Computed values

When FePd [R-3m, no. 166] (at the lattice parameters of NiFe) is calculated with DFT-PBEsol (remark: doubtful), the DOS near E_F (about ±0.2 eV) is 0.759 states/eV per atom and the spin polarisation near the Fermi level is -25.18 %.
We ran DFT-PBEsol on ZnCu3NiCo3 [P-6m2, no. 187] (external pressure of 2 GPa) and found that its a is 4.958 Å, its cell parameter along the c axis is 4.126 Å, its density is 9.292 g/cc, its mean distance to the closest neighbouring atom is 2.456 Å, its d_min(Cu–first shell) is 2.447 Å and its distance from copper to the furthest atom in its first coordination sphere is 2.521 Å.
When SnSiO4 [Cc] (-0.5% uniaxial strain along [100]) is calculated with DFT-PBE, the cell volume per atom is 21.5 Å³ per atom.
We ran GFN1-xTB (tight binding) on AlGaP2 [R3m, no. 160] (+3.6% biaxial strain in (0001), no Poisson relaxation) and found that its E_strained − E_unstrained is 27.63 meV/atom and its average in-plane stress (tensile positive) is 5.133 GPa.
When Sb10Te3 [R-3m] is calculated with vdW-DF-C09, the cell volume per atom is 31.5 Å³ per atom. Measurements on it find a volume of 30.84 Å³/atom (293 K, diffraction).
We ran DFT (LDA) on TiAlO3 [P3m1, no. 156] (remark: doubtful: it includes the strain energy of another functional's geometry) and found that its heat of formation is -3.09 eV/atom.
When anatase TiO2 [I4_1/amd, no. 141] is calculated with optB86b-vdW, the reciprocal of the direction-averaged inverse hole effective mass is 1.437 m_0. When it is measured, the hole mass is 0.8 m_e (anatase, 298 K).
When Ni16Ti6Si7 G-phase is calculated with DFT-PBE, the cell volume per atom is 12.0 Å³ per atom.